Calculated properties

Compound & Symmetry & System & measured & Method & Remark & Result \\
\hline
rhombohedral Ru$_4$Ge$_3$Pb & R3 & - & - & DFT (PBE) & doubtful: it includes the strain energy of another functional's geometry & ΔE$_f$ 0.03 eV per atom \\
1T-hafnium diselenide & - & applied [11$\bar{2}$0]–[0001] shear of +0.75% & unstrained HfSe2 (1T, P-3m1): smallest direct gap 2.02 eV (reflectivity) & GW (G0W0 from PBE) & - & computed direct band gap 2.109 eV \\
tetragonal hafnium titanate & P$\bar{4}$2$_1$m & +0.5% [100] uniaxial strain & HfTiO4 (orthorhombic, Pbcn): optical gap 3.42 eV (film, as deposited, indirect allowed transition, XPS Hf:Ti 0.48:0.52, optical absorption) & B3LYP & - & computed band gap 4.02 eV \\
Fe2PtNi & Pmmm & +4.5% biaxial strain in the (010) plane & - & DFT (PBEsol) & - & density of states N(E) averaged over approximately E$_F$ ± 0.2 eV 0.802 states/eV per atom; Fermi-surface average of v$_F$ 3.197 10⁵ m/s; DOS spin polarization near E$_F$ -60.37 %; highest spin magnetic moment among all atomic sites 2.780 Bohr magnetons; strain energy 37.84 meV atom⁻¹; average in-plane stress (σ$_{xx}$ + σ$_{yy}$)/2 (tensile > 0) 9.550 GPa \\
In2B3N3As2 & R3m & at 4.5 GPa & - & r2SCAN+rVV10 & doubtful & density of states N(E) averaged over approximately E$_F$ ± 0.2 eV 0.143 states/eV per atom \\
tetragonal SnZnO$_2$ & P4mm & - & - & PBE+D3 & - & softest optical mode frequency at q = 0 (negative if unstable) -167.1 cm-1 \\
trigonal InBN$_2$ & P3m1 & - & - & PET-OMat-S (machine-learned potential) & - & mean atomic volume 10.8 Å3/atom \\
SnGe4S2Se3 & R3m & - & - & DFT (PBE) & - & softest optical mode frequency at q = 0 (negative if unstable) 37.54 cm-1 \\